{"compound": "wolframite NiWO4", "method": "HSE06, corrected for spin-orbit coupling", "calculated Eg [eV]": 4.05, "experiment": "band gap = 2.97 eV (wolframite)"}
{"compound": "rutile GeO2", "method": "r²SCAN", "effective isotropic shear modulus μ [GPa]": 147, "effective isotropic Young modulus Y [GPa]": 370, "aggregate Poisson's ratio": 0.254, "C11 [GPa]": 325, "C12 [GPa]": 187, "C13 [GPa]": 178, "experiment": "shear modulus = 150 GPa (tetragonal, isotropic average), Young's modulus = 378 GPa (tetragonal), Poisson's ratio = 0.256 (rutile, 293 K, Hill average of single-crystal elastic constants, ultrasonic pulse), C11 = 337.2 GPa (rutile structure, 298 K), C12 = 188.2 GPa (rutile structure, 298 K), C13 = 187.4 GPa (single crystal, ultrasonics)"}
{"compound": "scheelite-type BaMoO4", "space_group": "I4_1/a, tetragonal", "method": "PET-MAD (a learned potential that was trained on r2SCAN), at its own relaxed structure and not DFT's", "formation energy from the elements [eV per atom]": -2.77, "experiment": "formation enthalpy = -1538 kJ/mol, or -2.657 eV/atom (tetragonal)"}
{"compound": "lillianite Pb3Bi2S6", "method": "r2SCAN+rVV10", "a [Å]": 4.088, "b-axis lattice constant [Å]": 13.392, "unit-cell parameter c [Å]": 20.708, "experiment": "a = 4.09, b = 13.58, c = 20.51 Å (diffraction, on the paper's own axes)"}
{"compound": "ThCr2Si2-type LaPd2As2", "method": "r2SCAN0", "TD [K]": 291, "experiment": "Debye temperature = 261 K (ThCr2Si2 type, collapsed tetragonal, calorimetric)"}
{"compound": "orthorhombic BiMg2VO6", "space_group": "Pnma, orthorhombic", "method": "B3LYP", "static dielectric constant κ": 11.5}
{"compound": "orthorhombic YF3", "space_group": "Pnma", "method": "r2SCAN+D4", "atomic volume [Å^3/atom]": 11.9, "experiment": "volume = 11.95 Å³/atom (diffraction)"}
{"compound": "orthorhombic LuCoC2", "space_group": "Amm2, orthorhombic", "method": "B3LYP", "a [Å]": 3.471, "b-axis lattice constant [Å]": 4.448, "unit-cell parameter c [Å]": 6.055, "experiment": "a = 3.421, b = 4.488, c = 5.989 Å (295 K, powder X-ray diffraction, on the paper's own axes)"}
{"compound": "tetragonal Sr3Cu2Sc2O5S2", "space_group": "I4/mmm, tetragonal", "system": "structure relaxed at the r²SCAN level", "method": "mTASK", "calculated minimum vertical gap between the valence and conduction bands [eV]": 3.29, "experiment": "band gap = 3.3 eV (polycrystal, 295 K, diffuse reflectance)"}
{"compound": "monoclinic AsSeI", "space_group": "P2_1/c, monoclinic", "method": "optB86b-vdW", "remark": "it relaxed far from the starting structure", "calculated minimum vertical gap between the valence and conduction bands [eV]": 1.01}
{"compound": "alpha-Co", "space_group": "P6_3/mmc, hexagonal", "method": "optB86b-vdW", "magnetic moment per atom [μB/atom]": 1.58, "experiment": "saturation moment per atom = 1.73 μB (bulk value)"}
{"compound": "orthorhombic Cd2SiO4", "space_group": "Fddd, orthorhombic", "method": "HSEsol", "atomic volume [Å^3/atom]": 12.2}
{"compound": "hexagonal Fe2(SeO3)3", "space_group": "P6_3/m, hexagonal", "method": "r2SCAN+U", "remark": "in its own antiferromagnetic order", "magnetic moment per atom [μB/atom]": 0.00}
{"compound": "β-NaFeO2-type LiGaS2", "system": "structure relaxed at the r²SCAN level", "method": "G0W0 from r2SCAN", "calculated minimum vertical gap between the valence and conduction bands [eV]": 4.92, "experiment": "band gap = 3.93 eV (300 K, optical absorption)"}
{"compound": "tetragonal Ti2Ag", "space_group": "I4/mmm, tetragonal", "method": "r2SCAN-L", "formation energy from the elements [eV per atom]": -0.03, "experiment": "formation enthalpy = -6.901 kJ/mol, or -0.02384 eV/atom (powder, direct synthesis calorimetry)"}
{"compound": "β-GaS", "space_group": "P63/mmc", "system": "on the r2SCAN+rVV10 structure", "method": "an optimally tuned hybrid with spin-orbit coupling", "calculated Eg [eV]": 2.76, "experiment": "band gap = 2.52 eV (layered hexagonal, photoconductivity spectroscopy)"}
{"compound": "rock-salt CdO", "method": "SCAN", "remark": "without LO-TO splitting", "maximum zone-center phonon frequency (no LO-TO splitting) [cm^-1]": 268, "experiment": "highest zone-centre phonon = 262 cm⁻¹ (rocksalt, infrared measurements)"}
{"compound": "bowieite (Rh2S3)", "method": "optB86b-vdW", "atomic volume [Å^3/atom]": 15.7, "experiment": "volume = 15.54 Å³/atom (diffraction)"}
{"compound": "cubic Yb2Ti2O7", "space_group": "Fd-3m, cubic", "method": "HSE06+D3", "atomic volume [Å^3/atom]": 11.1, "experiment": "volume = 11.68 Å³/atom (diffraction)"}
{"compound": "chalcopyrite AgFeSe2", "system": "structure relaxed at the r²SCAN level", "method": "CAM-B3LYP", "calculated minimum vertical gap between the valence and conduction bands [eV]": 4.40}
{"compound": "C16 Zr2Ni", "method": "revPBE", "effective isotropic shear modulus μ [GPa]": 18.2, "effective isotropic Young modulus Y [GPa]": 51.8, "aggregate Poisson's ratio": 0.425, "C11 [GPa]": 152, "C12 [GPa]": 120, "C13 [GPa]": 84.2, "experiment": "C11 = 154.77 GPa (single crystal, 293 K), C12 = 134 GPa (CuAl2 (C16) type), C13 = 85 GPa (CuAl2 (C16) type); Zr2Ni (I4/mcm): Young's modulus = 76.82 GPa (polycrystal, film, nanoindentation)"}
{"compound": "monoclinic CaTe2O5", "space_group": "P2_1/c, monoclinic", "method": "PBE", "static dielectric constant κ": 13.5, "experiment": "CaTe2O5 (phase not stated): static permittivity = 19.3 (ceramic, at 10 GHz)"}
{"compound": "NaV2O5", "space_group": "Pmmn", "method": "PBEsol", "a [Å]": 3.576, "b-axis lattice constant [Å]": 11.233, "unit-cell parameter c [Å]": 4.857, "experiment": "a = 11.316, b = 3.611, c = 4.797 Å (alpha' high-temperature orthorhombic, 300 K, X-ray diffraction, on the paper's own axes)"}
{"compound": "rock-salt ZrC", "method": "PBEsol", "atomic volume [Å^3/atom]": 12.7, "experiment": "volume = 12.98 Å³/atom (298 K, diffraction)"}
{"compound": "GdC2", "space_group": "I4/mmm", "method": "B3LYP", "formation energy from the elements [eV per atom]": -0.29, "experiment": "formation enthalpy = -101.2 kJ/mol (298 K, solid-state galvanic cell)"}
{"compound": "rock-salt BaO", "space_group": "Fm-3m, cubic", "method": "RPBE", "high-frequency relative permittivity": 4.11, "experiment": "electronic permittivity = 3.9 (from n squared)"}
{"compound": "tetragonal LiGdF4", "space_group": "I4_1/a, tetragonal", "method": "PBE0", "remark": "in its own antiferromagnetic order", "magnetic moment per atom [μB/atom]": 0.00}
{"compound": "zinc-blende BN", "method": "RPBE", "formation energy from the elements [eV per atom]": -1.01, "experiment": "formation enthalpy = -266.8 kJ/mol (cubic (c-BN), 298 K, fluorine combustion calorimetry)"}
{"compound": "EuIr2Si2", "space_group": "I4/mmm", "method": "PBE", "a [Å]": 4.115, "unit-cell parameter c [Å]": 10.190, "experiment": "a = 4.074, c = 10.108 Å (diffraction)"}
{"compound": "alpha-GaF3", "method": "HSE06", "calculated Eg [eV]": 7.51, "experiment": "band gap = 9.8 eV"}
{"compound": "C15 CaAl2", "space_group": "Fd-3m", "method": "PBE0", "formation energy from the elements [eV per atom]": -0.34, "experiment": "formation enthalpy = -100 kJ/mol"}
{"compound": "MnTiO3-I", "method": "revPBE+D3", "remark": "D3 may have made this false; the highest of several in any direction", "zone-centre longitudinal optic mode frequency [cm^-1]": 672}